Computed values

Calculations on ScVB₄ (space group Immm, orthorhombic) with PBEsol+DMFT yield a theoretical band-gap energy of 0.00 eV.

With PBE0, we obtain for Cs₂IF (space group P4/mmm, tetragonal) a theoretical band-gap energy of 5.94 eV.

Calculations on AuSeH (space group P-1) with LDA (remark: doubtful: it includes the strain energy of another functional's geometry) yield an E_f of 0.01 eV/atom.

With HISS, we obtain for Zr₂TiNbGe₂ (space group P-4m2, tetragonal) a mean atomic volume of 18.1 Å³/atom.

With PBEsol, we obtain for Sn6SiC (space group P3m1) (-0.75% biaxial strain in the (0001) plane) a mean atomic volume of 27.5 Å³/atom.

With r²SCAN, we obtain for CaLaAg₂ (space group Fm-3m, cubic) a lowest zone-center optical phonon frequency (negative if imaginary) of 56.81 1/cm.

With HSE06, we obtain for HfCo₃B (space group Pm-3m, cubic) a compression modulus of 245 GPa.

Calculations on PtMn (space group Pm-3m, cubic) with r²SCAN (remark: not the ground state) yield a net magnetic moment μ of 2.29 μB/atom.

With PET-MAD-S 1.6 (machine-learned potential), we obtain for molybdenum trisulfide (space group Imma, orthorhombic) a mean atomic volume of 19.0 Å³/atom.

Calculations on Na₂BeGeSe₃S (space group P1, triclinic) (+1.5% isotropic strain within the (001) plane) with PBEsol (remark: without LO-TO splitting) yield a maximum zone-center phonon frequency (no LO-TO splitting) of 539 1/cm.

Calculations on tungsten diphosphide (space group Cmc2₁, orthorhombic) (+2% isotropic strain within the (100) plane) with HSE06 yield a theoretical band-gap energy of 0.00 eV. Experiment gives unstrained WP2 (Cmc21) a band gap of 0 eV (a metal, no gap).

With HSE06, we obtain for Ti4IrAu (space group P4/mmm) a compression modulus of 172 GPa.